PtFe, thin (110)-oriented layer, ~8 Å thick, outermost Fe replaced by Ru by GGA-PBEsol => mean distance to the nearest neighbour 2.588 Å, height between the outermost atoms 5.629 Å, distance from a replaced site to the nearest atom of the rest of the film 2.579 Å
Hf$_{2}$Ti$_{4}$C$_{3}$N$_{3}$ (P1, No. 1), F incorporated on the C sublattice (site 3 of 3), 1 in every 6 substituted by PET-MAD-S 1.6 (machine-learned potential) => substitution energy -2.35 eV
Sc$_{3}$Al$_{2}$N$_{5}$ (100) (C2/m, No. 12), t$_{film}$ = 10.4 Å by r²SCAN => ionization energy 4.60 eV
TiTaNbC$_{3}$ (P3m1, No. 156) by PET-OMat-S (machine-learned potential) => energy of formation -0.71 eV/atom
Sn$_{3}$Ge$_{2}$Si (P3m1, No. 156), P incorporated on the Ge sublattice (next to 4 Sn), x_P = 25% by GGA-PBEsol => density of states within about 0.4 eV of the Fermi level 0.186 states/eV per atom
Sb$_{2}$Te$_{3}$ (Pnma, No. 62), free-standing 2D crystal, 1-layer by HSE06@PBE => ionization energy 5.03 eV
HfVO$_{4}$ (010) (Cmmm, No. 65), t$_{film}$ = 10.0 Å by revPBE (remark: doubtful: it includes the strain energy of another functional's geometry) => surface energy 0.52 J/m2
4H-ZnS, In incorporated on the Zn sublattice (site 1 of 2), 1 in every 16 substituted by HSE (remark: doubtful) => net spin moment of the cell 0.498 μB, largest spin moment on one atom 0.163 μB
Cs$_{3}$Mg$_{3}$Br$_{7}$Cl$_{2}$ (C2/m, No. 12) by SevenNet-0 (machine-learned potential) => shear modulus (Hill average) 7.17 GPa, Young's modulus (Hill average) 18.72 GPa, highest zone-centre vibration of the computed cell 290.7 cm⁻¹, energy of mixing from CsMgCl3 and CsMgBr3 in the R-3m structure -0.748 meV/atom, Poisson's ratio (Hill average) 0.305, longitudinal speed of sound in a polycrystal 2.634 km/s
Ti$_{2}$MoNi (Fm-3m, No. 225), neutral antisite Ti on the Ni sublattice, 32 atoms per supercell by GGA-PBEsol => mean outward shift of the defect site's first shell of neighbours 0.062 Å, largest shift of a host atom 0.062 Å
Mg2Cd2HgTeSe4 (C2), (100) surface, 14.5 Å film by r²SCAN => mean distance to the nearest neighbour 2.548 Å, distance between the film's outermost nuclei 14.32 Å
Ga$_{4}$AsPSb$_{2}$ (Pm, No. 6) by r²SCAN => shear modulus (Hill average) 41.51 GPa, Young's modulus (Hill average) 102.5 GPa, highest zone-centre vibration of the computed cell 344.5 cm⁻¹, energy of mixing from Ga2AsSb and Ga2PSb in the Pmc21 structure 2.280 meV/atom, Poisson's ratio (Hill average) 0.234, Vickers hardness (empirical estimate) 6.268 GPa
Pd$_{5}$CdAs (P4/mmm, No. 123), Pb incorporated on the As sublattice, 1 in every 4 substituted by DFT-LDA (remark: doubtful: it includes the strain energy of another functional's geometry) => substitution energy 1.84 eV
akimotoite (MgSiO$_{3}$) (R-3, No. 148) by SevenNet-0 (machine-learned potential) => elastic constant C44 86.22 GPa, Poisson's ratio (Hill average) 0.248, longitudinal speed of sound in a polycrystal 9.455 km/s, transverse speed of sound in a polycrystal 5.470 km/s, elastic Debye temperature 866.5 K; vs lab value: C44 104 GPa (single crystal, Brillouin spectroscopy at room conditions), Poisson's ratio 0.24 (akimotoite), longitudinal speed of sound 10.1 km/s (ilmenite, 298 K, isotropic average from elastic moduli), transverse speed of sound 5.89 km/s (akimotoite), Debye temperature 943 K (ilmenite, 298 K, from elastic constants, from room-temperature elastic moduli)
TaIrCo$_{2}$ (P4/mmm, No. 123), neutral Ir monovacancy, 32-atom supercell, elemental reference states by SevenNet-0 (machine-learned potential) => defect formation energy 2.26 eV
SrCaSTe (11-20) (R3m, No. 160), t$_{film}$ = 6.6 Å by PW91 (remark: doubtful: it includes the strain energy of another functional's geometry) => surface energy 0.76 J/m2
nickeline (NiAs) (P63/mmc), neutral Ni-on-As antisite, 32-atom cell by GGA-PBE => mean outward shift of the defect site's first shell of neighbours 0.036 Å, largest shift of a host atom 0.092 Å
Cd$_{2}$SSe (P-4m2, No. 115), neutral Se monovacancy, (001)-oriented, in-plane biaxial strain of +1.5%, supercell size 32 atoms by GGA-PBEsol => mean outward shift of the defect site's first shell of neighbours -0.355 Å, largest shift of a host atom 0.646 Å
LaSbTe (P4/nmm, No. 129) by PET-OMAD-S (machine-learned potential) => energy of formation -1.14 eV/atom
ZrTa2C3 (P-3m1), (10-10) surface, 8.3 Å film by MACE-MPA-0 (machine-learned potential) => surface energy 3.37 J/m2
CdZnSe$_{2}$ (11-20) (R3m, No. 160), t$_{film}$ = 8.4 Å by r²SCAN (remark: doubtful: it includes the strain energy of another functional's geometry) => surface energy 0.34 J/m2
ScAl$_{2}$N$_{3}$ (Immm, No. 71), neutral interstitial H atom, 30 atoms per supercell by LAK => computed widest gap near the Fermi level 2.174 eV, computed gap between filled and empty levels 0.000 eV
WCo (P-6m2, No. 187) by GGA-PBEsol => volume 13.1 Å³/atom
Ni$_{2}$GeSi (100) (P2$_{1}$, No. 4), t$_{film}$ = 9.2 Å by DFT-LDA => density of states within about 0.2 eV of the Fermi level 0.376 states/eV per atom
γ-LiAlO$_{2}$ (001), t$_{film}$ = 4.7 Å by HSE06@PBE => ionization energy 7.37 eV
InCu$_{7}$O$_{4}$ (C2/m, No. 12), neutral antisite In on the Cu sublattice (site 2 of 4), 36 atoms per supercell by HSE => computed widest gap near the Fermi level 0.765 eV, computed gap between filled and empty levels 0.765 eV
SnGe$_{2}$O$_{6}$ (C2, No. 5) by GGA-PBE => volume 15.7 Å³/atom
NbSe$_{2}$, As incorporated on the Se sublattice in a sheet, x_As = 5.56% by optB88-vdW (remark: doubtful: the cells may differ in a second way, such as a distortion that only some of them made, so their differences needn't come from the stated change) => work function 5.61 eV
alpha-NiS (P63/mmc), (11-20) surface, 5.1 Å film by GGA-PBE (remark: doubtful: it includes the strain energy of another functional's geometry) => surface energy 0.42 J/m2
YScN$_{2}$ (P3m1, No. 156), Pb incorporated on the Y sublattice (site 1 of 3), 1 in every 9 substituted by DFT-LDA => lattice constant a 3.276 Å, lattice constant c 16.11 Å, mean distance from the doped site to its 6 nearest neighbours 2.438 Å, change in volume per atom 0.373 %
CuPt-ordered InGaSb$_{2}$ (R3m, No. 160) by PBE+D3(BJ) (remark: doubtful: it includes the strain energy of another functional's geometry) => energy of formation -0.05 eV/atom
SrCd$_{2}$P$_{2}$ (0001) (P-3m1, No. 164), t$_{film}$ = 14.6 Å by PW91 (remark: doubtful: it includes the strain energy of another functional's geometry) => surface energy 0.54 J/m2